Task: estimate the PET-MAD-S 1.6 (machine-learned potential) result for TiGe3 (Cmcm, No. 63).
Answer: formation enthalpy -0.16 eV/atom

Task: estimate the evGW0@r2SCAN result for CaAg2SnTe4 (I-42m, No. 121).
Answer: calculated minimum direct band gap 1.559 eV

Q: What does HSE give for RuO2 (ruthenium dioxide) (P42/mnm, No. 136)?
A: The density of states N(E) averaged over approximately EF ± 0.2 eV is 0.174 states/eV per atom.

Q: What does GGA-PBEsol give for tetragonal SnTiO3 (P4mm)?
A: The wavenumber of the lowest-lying optical phonon at the Brillouin zone centre (negative if imaginary) is 72.08 cm-1, the relative permittivity εr (electronic contribution, averaged over directions) is 7.096, the n∞ (orientational average) is 2.664 and the linear birefringence (e-ray index minus o-ray index) is -0.023.

Q: What does optB88-vdW give for NbNi2Al8 (Immm, No. 71) (+1.5% biaxial strain in the (100) plane)?
A: The calculated VBM–CBM gap is 0.00 eV.

Q: What does SCAN give for YScAu2Cd2 (P4/mmm, No. 123)?
A: The density of states N(E) averaged over approximately EF ± 0.2 eV is 0.428 states/eV per atom.

Q: What does GGA-PBEsol give for SnNb2O6 (tin niobate) (C2/c, No. 15) (+3% biaxial strain in the (001) plane)?
A: The elastic strain energy is 14.13 meV atom⁻¹ and the average of the two in-plane principal stresses (tension taken as positive) is 5.881 GPa.

Q: What does DFT-LDA give for BaSr2Bi2O6 (I4/mmm)?
A: The electron effective mass m* is 0.58 mₑ.

Task: estimate the DFT-LDA result for ZrGeSeTe3 (Cmc21) (remark: doubtful: it includes the strain energy of another functional's geometry).
Answer: formation enthalpy -0.61 eV/atom

Q: What does DFT-LDA give for Sc3CoGa3Ge2 (P-62m, No. 189)?
A: The density of states N(E) averaged over approximately EF ± 0.2 eV is 0.305 states/eV per atom.

Q: What does B3PW91 give for La2MoO6 (I-42m, No. 121)?
A: The calculated VBM–CBM gap is 5.22 eV.
When La2MoO6 (I-42m) is measured, the band gap is 3.65 eV (powder, absorption edge from reflection spectrum).

Q: What does HSE give for AuPbSeF (P4/nmm, No. 129) (on the lattice of AgPbSeF)?
A: The calculated minimum direct band gap is 1.696 eV and the directionally averaged hole effective mass (harmonic mean) is 0.392 mₑ.

Q: What does PET-OMAD-S (machine-learned potential) give for In2B4AsPSb4 (Cm, No. 8)?
A: The VRH shear modulus G is 26.05 GPa, the VRH-averaged elastic modulus E is 67.40 GPa, the Voigt-Reuss-Hill Poisson ratio ν_VRH is 0.294, the longitudinal wave speed cL in a polycrystal is 3.883 km/s, the vt (polycrystal) is 2.098 km/s and the θD^el is 255.8 K.

Task: estimate the MACE-MPA-0 (machine-learned potential) result for Y3Au (Cmcm, No. 63).
Answer: wavenumber of the lowest-lying optical phonon at the Brillouin zone centre (negative if imaginary) 43.19 cm-1

Q: What does GGA-PBEsol give for W7Rh6 (R-3m, No. 166) (on the lattice of Hf7Rh6)?
A: The density of states N(E) averaged over approximately EF ± 0.4 eV is 0.932 states/eV per atom.

Q: What does r²SCAN give for Ag2HfSSe2 (C2/m, No. 12)?
A: The average distance from the Ag site to its 7 nearest neighbors is 2.871 Å.

Q: What does GGA-PBEsol give for Ga6N2P3As (P3m1, No. 156) (+1.5% shear strain between [1-100] and [0001])?
A: The elastic strain energy is 0.563 meV atom⁻¹ and the shearing stress (τ) is 0.685 GPa.

Q: What does r²SCAN give for Cd3SeTe2 (I4/mmm, No. 139) (at 3 GPa)?
A: The cell parameter a is 4.146 Å, the c is 17.70 Å, the mass density is 7.329 g/cm³, the average nearest-neighbour interatomic distance is 2.860 Å and the average distance from the Cd site to its 6 nearest neighbors is 2.939 Å.

Task: estimate the r2SCAN+SOC result for V5Ru3 (P4/mmm, No. 123) (+0.75% biaxial strain in the (001) plane).
Answer: density of states N(E) averaged over approximately EF ± 0.2 eV 1.056 states/eV per atom, elastic strain energy 2.018 meV atom⁻¹ and average of the two in-plane principal stresses (tension taken as positive) 3.342 GPa

Q: What does HSE06+D3 give for Pt5S8Se2 (P-3m1) (+1% uniaxial strain along [1-100])?
A: The volume per atom is 19.1 A^3/atom.

Q: What does OFR2 give for beta-NiZn (Pm-3m, No. 221)?
A: The density of states N(E) averaged over approximately EF ± 0.2 eV is 0.586 states/eV per atom and the average vF is 4.664 10⁵ m/s.

Q: What does PET-OMat-S (machine-learned potential) give for Ru2CoPt4Cu (P4/mmm) (-1% biaxial strain in the (001) plane)?
A: The elastic strain energy is 3.025 meV atom⁻¹ and the average of the two in-plane principal stresses (tension taken as positive) is -3.517 GPa.

Task: estimate the rigid-ion Morse (force field) result for NiGeO3 (R32, No. 155).
Answer: elastic stiffness c44 92.20 GPa, Voigt-Reuss-Hill Poisson ratio ν_VRH 0.290, longitudinal wave speed cL in a polycrystal 7.482 km/s, vt (polycrystal) 4.067 km/s and θD^el 634.4 K

Q: What does SCAN+rVV10 give for ScTe (scandium monotelluride) (P63/mmc, No. 194) (+1.5% biaxial strain in the (10-10) plane)?
A: The volume per atom is 25.5 A^3/atom.
As measured, unstrained ScTe (P63/mmc) has a volume of 24.71 Å³/atom (293 K, diffraction).

Q: What does PET-OMat-S (machine-learned potential) give for PdIn3 (Pmmn, No. 59)?
A: The formation enthalpy is -0.22 eV/atom.

Q: What does HSE give for Ti3SnC (Pm-3m, No. 221) (on the lattice of Ti3AlC)?
A: The calculated VBM–CBM gap is 0.00 eV.

Q: What does GGA-PBEsol give for La4SnSbTe2 (P2/m) (remark: without LO-TO splitting)?
A: The ω_max(Γ) is 145 cm-1.

Q: What does SevenNet-0 (machine-learned potential) give for Ba2RuHgN (P4/mmm, No. 123)?
A: The elastic stiffness c44 is 10.88 GPa, the Voigt-Reuss-Hill Poisson ratio ν_VRH is 0.333, the longitudinal wave speed cL in a polycrystal is 3.185 km/s, the vt (polycrystal) is 1.593 km/s and the θD^el is 174.3 K.

Task: estimate the SevenNet-l3i5+D3(BJ) (machine-learned potential) result for Sr3Bi2Se4Te2 (R-3m, No. 166).
Answer: elastic stiffness c44 28.10 GPa and Voigt-Reuss-Hill Poisson ratio ν_VRH 0.297

Task: estimate the GGA-PBEsol result for gamma-magnesium orthogermanate (remark: doubtful).
Answer: directionally averaged hole effective mass (harmonic mean) 0.897 mₑ

Task: estimate the vdW-DF2 result for ZnScBi (P4/nmm, No. 129) (remark: without LO-TO splitting).
Answer: ω_max(Γ) 199 cm-1

Task: estimate the r²SCAN result for RuCoCuAl (P4mm, No. 99) (+4.5% shear strain between [001] and [110]).
Answer: magnetic moment 0.55 μB/atom